DFT results

## HgTe2Zn (I-42d)
HSE results
remark: without LO-TO splitting
highest Γ-point phonon frequency: 175 cm⁻¹

## Al3In2P5 (I-4m2), under 3 GPa
PBE0 results
remark: without LO-TO splitting
highest Γ-point phonon frequency: 473 cm⁻¹

## CdMg3S2Te2 (Pm)
GGA-PBEsol results
remark: without LO-TO splitting
highest Γ-point phonon frequency: 345 cm⁻¹

## Ga4TeSeS2 (Cm), +1% biaxial strain in the (100) plane
rVV10 results
remark: without LO-TO splitting
highest Γ-point phonon frequency: 309 cm⁻¹

## Eu2O2Se (P-3m1)
SevenNet-l3i5 (machine-learned potential) results
remark: without LO-TO splitting
highest Γ-point phonon frequency: 367 cm⁻¹

## CdPtW (P4/nmm)
HSE results
remark: without LO-TO splitting
highest Γ-point phonon frequency: 225 cm⁻¹

## CdRhPdZn (F-43m)
PET-MAD-S 1.6 (machine-learned potential) results
remark: without LO-TO splitting
highest Γ-point phonon frequency: 199 cm⁻¹

## HfW (Fd-3m)
r²SCAN results
remark: without LO-TO splitting
highest Γ-point phonon frequency: 163 cm⁻¹

## HfS4V (P-6m2)
rVV10 results
remark: without LO-TO splitting
highest Γ-point phonon frequency: 373 cm⁻¹

## Ca2Mg3Pd2 (C2/m), -1% equibiaxial strain in (001)
r²SCAN results
remark: without LO-TO splitting
highest Γ-point phonon frequency: 270 cm⁻¹

## A-type Gd2O3, shear strain of +3.38% between the [1-100] and [0001] directions
MACE-MPA-0 (machine-learned potential) results
remark: without LO-TO splitting
highest Γ-point phonon frequency: 460 cm⁻¹
lab value: unstrained Gd2O3 (Ia-3): highest zone-centre phonon = 569 cm⁻¹ (powder, Raman)

## CoF6Rb (R-3m), in the RbIrF6 lattice
r²SCAN results
remark: without LO-TO splitting
highest Γ-point phonon frequency: 671 cm⁻¹

## RhScTe (F-43m)
r²SCAN results
remark: without LO-TO splitting
highest Γ-point phonon frequency: 224 cm⁻¹

## AgCuSSiTe3Zn (P1), +1.6% biaxial (001) strain at constant perpendicular cell length
HSE results
remark: without LO-TO splitting
highest Γ-point phonon frequency: 433 cm⁻¹

## ClK (P6_3/mmc)
LDA results
remark: without LO-TO splitting
highest Γ-point phonon frequency: 181 cm⁻¹
lab value: ClK (Fm-3m): highest zone-centre phonon = 145.4 cm⁻¹

## SSe3Sn5Te (R3m), +1.5% strain along the [0001] axis, no transverse cell relaxation
GGA-PBEsol results
remark: without LO-TO splitting
highest Γ-point phonon frequency: 195 cm⁻¹

## AgHS (Aem2)
HSE06+D3 results
remark: without LO-TO splitting
highest Γ-point phonon frequency: 2565 cm⁻¹

## CaPt2SnTi (I-4m2)
HISS results
remark: without LO-TO splitting
highest Γ-point phonon frequency: 245 cm⁻¹

## CrIrTa2 (P4/mmm), under 4 GPa
MACE-MPA-0 (machine-learned potential) results
remark: without LO-TO splitting
highest Γ-point phonon frequency: 203 cm⁻¹

## PdSiTe (F-43m)
SevenNet-l3i5 (machine-learned potential) results
remark: without LO-TO splitting
highest Γ-point phonon frequency: 99 cm⁻¹

## LiNaO4S (I-4), in the NaLiSeO4 lattice
HSE results
remark: without LO-TO splitting
highest Γ-point phonon frequency: 1121 cm⁻¹

## AuAsS (Pnma)
r²SCAN results
remark: without LO-TO splitting
highest Γ-point phonon frequency: 366 cm⁻¹

## BeS (P-3m1)
rVV10 results
remark: without LO-TO splitting
highest Γ-point phonon frequency: 574 cm⁻¹

## NbP2Ta (Pmm2), -0.75% equibiaxial strain in (010)
GGA-PBEsol results
remark: without LO-TO splitting
highest Γ-point phonon frequency: 406 cm⁻¹